compound; symmetry; functional; V/N [Å^3/atom]; expt.
V3CAs; Cmcm, orthorhombic; PBE; 12.2; volume = 12.21 Å³/atom (diffraction)
DySI; P21/c, monoclinic; r2SCAN; 28.4; -
ZnBeSe2; Pmc21, orthorhombic; r2SCANh; 19.8; -
WZn3; Pm-3m, cubic; r2SCAN; 13.9; -
PdIn2I8; C2/m, monoclinic; rev-vdW-DF2; 41.5; -
MoBr6Cl2; P21/m; r2SCAN; 32.7; -
Cu2ZnBr4; I-42m, tetragonal; HSE06; 26.6; -
LuOsIrB2; Fdd2; r2SCAN; 14.3; -